Calculated properties

Calculations on La5Fe2B6 (R-3m) with r2SCAN+rVV10 yield a maximum atomic magnetic moment μ_max of 1.83 μ_B, a magnetisation μ0M of 0.00 T, a spin polarization ratio at the Fermi energy (absolute value) of 0.00 % and an energy of the lowest non-ferromagnetic order relative to the ferromagnetic state of -65 meV per magnetic atom.

With r2SCAN+rVV10, we obtain for ZrTeSe (P3m1, no. 156) a mean free path above which phonons carry half of the heat at 300 K (Boltzmann transport, r²SCAN) of 53.6 nm and a four-phonon contribution to the total scattering rate of heat-carrying phonons at 300 K (BTE, r2SCAN) of 5.4 %.

Experiment gives Pr2Ni2Cd (P4/mbm) a volume of 21.60 Å³/atom (diffraction). With r2SCAN, we obtain for Pr2Ni2Cd (P4/mbm, no. 127) a cell volume per atom of 21.8 Å³/atom.

Calculations on MgTaRu2 (Fm-3m, no. 225) with r2SCAN yield an E_f of -0.39 eV/atom.

Calculations on Al2SnTe (I-42d) with MPB, on r2SCAN+rVV10 with the gap of HSE06 yield a min. wavelength for anomalous dispersion (negative β2) in a waveguide of 845 nm.

Calculations on NiAl3 (nickel trialuminide) (Pnma, no. 62) with r2SCAN yield a product λ⟨ω²⟩ of EPC constant and mean square phonon frequency in r2SCAN, with any SOC correction of 255 meV² and a logarithmic average phonon frequency ω_log of 23.8 meV.

With r2SCAN+rVV10, we obtain for Ta3Mo3N4 (P4mm) a net spin moment of 0.00 μB per atom.

Calculations on Zr3HgO (Pm-3m, no. 221) with r2SCAN+rVV10 yield a crystallographic density Dx of 9.18 g cm⁻³, an energy above the lowest-energy combination of other phases of 86 meV atom⁻¹, an E_coh of 5.54 eV/atom and a density of states at the Fermi level of 0.65 per eV per atom.

With r2SCAN, we obtain for MnFe2Co3 (P-3m1, no. 164) a second-highest principal plasma energy divided by the highest of 0.87, a total solar absorptance of a smooth, flat surface of 42 %, a T_vis (daylight, 10 nm thick film) of 20 %, a −ε1/ε2 at 633 nm of 0.00, a reflectance (633 nm) of 56 % and an absolute reflectance anisotropy between polarizations at 633 nm of 4 points.

Calculations on the (111) face of HgIn4Te3 (P2/c, no. 13) with r2SCAN yield an electron work function of 4.29 eV.

With r2SCAN+rVV10, we obtain for Sc7Ge2Te2 (Imm2, no. 44) a net spin moment of 0.00 μB per atom.

With r2SCAN, we obtain for La8Co3 (R-3, no. 148) a crystallographic density Dx of 6.35 g cm⁻³, an energy above the lowest-energy combination of other phases of 94 meV atom⁻¹, an E_coh of 4.11 eV/atom and a density of states at the Fermi level of 0.91 per eV per atom.

Calculations on Fe5Zn4 (I4/mmm, no. 139) with r2SCAN, for the best-conducting or the mean polarisation yield an energy of the first plasmon for the polarisation of highest conductivity or averaged over polarisations of 15.28 eV.

Experimentally, BaFeO3 (Pm-3m) has a saturation moment per atom of 0.7 μB (cubic perovskite, powder, in a saturating field, magnetisation). Calculations on cubic perovskite BaFeO3 with r2SCAN yield a maximum atomic magnetic moment μ_max of 3.29 μ_B, a magnetisation μ0M of 0.76 T, a spin polarization ratio at the Fermi energy (absolute value) of 98 % and an energy of the lowest non-ferromagnetic order relative to the ferromagnetic state of 14 meV per magnetic atom.

With Boltzmann equation in the hybrid HSE06, we obtain for CaTm2O4 (Fd-3m, no. 227) a relative coherence contribution to the lattice thermal conductivity at 300 K (BTE, HSE06) of 3.44 %, a lattice thermal conductivity anisotropy ratio κ_max/κ_min at 300 K (BTE, HSE06) of 1.00, a smallest eigenvalue of the HSE06 κl tensor at 300 K of 14.7 W/m-K, a mean relative phonon linewidth at 300 K (BTE, HSE06) of 1.84 % and an orientationally averaged κph at T = 300 K from the BTE with HSE06 force constants of 14.74 W/m-K.

Calculations on BaTaO3 (Pm-3m, no. 221) with r2SCAN yield a transport spin polarization (negative if minority spins dominate) of 0.00 %, a min. plasma freq. over all directions of 4.89 eV, a largest principal plasma frequency of 4.89 eV, a resistivity–mean free path product of 15.1 10⁻¹⁶ Ω m², a product of bulk resistivity and mean free path along the most favourable axis of 15.1 10⁻¹⁶ Ω m² and a resistivity × electron MFP, worst axis of 15.1 10⁻¹⁶ Ω m².

With anisotropic Eliashberg theory in r2SCAN, we obtain for InZr4N3 (P63/mmc, no. 194) an anisotropic Eliashberg Tc (r2SCAN) of 0.3 K.

With r2SCAN+rVV10, we obtain for the (001) face of CaB2C2 (I4/mcm, no. 140) an electron work function of 1.72 eV.

Calculations on ScHfSn (P63/mmc, no. 194) with r2SCAN yield an E_f of -0.45 eV/atom.

Calculations on Ag2TeO3 (silver tellurite) (P21/c, no. 14) with r2SCAN yield an E_f of -0.64 eV/atom.

Calculations on CuPdSbS3 (P212121, no. 19) with HSE06 yield a theoretical E_gap of 1.27 eV.

As measured, CsZn4P3 (P4/mmm) has a volume of 21.56 Å³/atom (200 K, diffraction). With r2SCAN+rVV10, we obtain for CsZn4P3 (P4/mmm, no. 123) a cell volume per atom of 21.0 Å³/atom.

Calculations on BaIn2Sb4 (Pnma, no. 62) (temperature: 900, bands: hse06, carriers: holes, doping: 19) with strained cells' levels (r2SCAN, without spin-orbit coupling) yield a hole deformation potential of 1.3 eV.

With r2SCAN+rVV10, we obtain for PtSe2 (platinum diselenide) (P-3m1, no. 164) (temperature: 300) a four-phonon contribution to the total scattering rate of heat-carrying phonons at 300 K (BTE, r2SCAN) of 4.2 % and a mean free path above which phonons carry half of the heat at 300 K (Boltzmann transport, r²SCAN) of 87.0 nm.

Calculations on Sc2SbTe (P63/mmc, no. 194) with G₀W₀@r2SCAN yield an excited-electron lifetime at 2 eV from one-shot GW of 2.1 fs, a mean free path for inelastic scattering of 2 eV electrons at the G0W0 level of 0.4 nm, a mean free path for inelastic scattering of 5 eV electrons at the G0W0 level of 0.7 nm, a G0W0 quasiparticle lifetime of holes 2 eV below the Fermi level of 10.8 fs and a hot-hole inelastic mean free path λh at 2 eV from one-shot GW of 3.9 nm.

With isotropic Eliashberg theory in r2SCAN, we obtain for DyRhSi (Pnma) a superconducting Tc within the isotropic approximation to Eliashberg theory of 0.4 K.

Calculations on SrCaGe (Pnma, no. 62) with G₀W₀@r2SCAN, with spin-orbit coupling where it matters, at 300 K yield a G0W0 hole density-of-states effective mass of 1.28 m_0.

When ScVO4 (I41/amd) is measured, the density is 3.6 g/cm³. With r2SCAN, we obtain for scheelite-type ScVO4 (I41/a) a crystallographic density Dx of 4.25 g cm⁻³, an energy above the lowest-energy combination of other phases of 24 meV atom⁻¹ and an E_coh of 6.46 eV/atom.

With r2SCAN, we obtain for PbSc2Te4 (C2/m, no. 12) a theoretical smallest direct band-gap energy Eg,dir of 1.19 eV.

Calculations on CaZnSe2 (Pmn21, no. 31) with r2SCAN+rVV10 yield an E_f of -1.45 eV/atom.

Calculations on Ta5Se2 (I4/mmm) with Eliashberg theory (on r2SCAN's linear response, with PBEsol's spin-orbit correction) yield a coherence length ξ of the defect-free superconductor from r2SCAN, with any correction for spin-orbit interaction of 57 nm, a product λ⟨ω²⟩ of EPC constant and mean square phonon frequency in r2SCAN, with any SOC correction of 154 meV² and an α²F-weighted log-average phonon energy from r2SCAN, including any correction for SOC of 11.8 meV.

Calculations on Y2AlSi2 (Immm, no. 71) with r2SCAN, with independent particles yield a thin-film extinction coefficient (k) at λ = 248 nm of 2.56 and a thin-film refractive index (n) at λ = 248 nm of 1.85.